First-principles data

PBEsol predicts that SrCoO6At (11-20) [P312, #149] (5.2 Å film) (remark: doubtful: the gap is so narrow that the bands may be crossed or inverted) has a calculated bandgap of 0.13 eV.
r2SCAN predicts that rock salt tin selenide (110) (14.7 Å film) has a WF of 4.19 eV. Experiment gives SnSe (Pnma) a work function of 3.9 eV.
WC gives Ba2ZrTiO6 [P4mm, #99] a calculated largest energy gap near the Fermi level of 2.301 eV and a calculated E_LUMO − E_HOMO of 2.301 eV. Experimentally, Ba2ZrTiO6 (alloy, Pm-3m) has a band gap of 3.3 eV (diffuse reflectance).
PBEsol predicts that the (11-20) surface of FrKCl2 [R-3m] (4.7 Å film) has a specific surface energy of 0.17 J/m^2.
PBEsol gives Ba8Ir4CuAu3 [R3m] a formation energy from the elements of -0.24 eV/atom.
PBEsol predicts that MgPb4S4Se [C2/m] has a V/N of 24.7 Å3/atom.
HISS gives magnesium cyanamide (MgCN2) [R-3m, #166] a calculated bandgap of 5.73 eV.
HSE06 gives In2Te (0001) [P-3m1, #164] (22.1 Å film) a DOS near EF (about ±0.2 eV) of 0.276 states/eV per atom.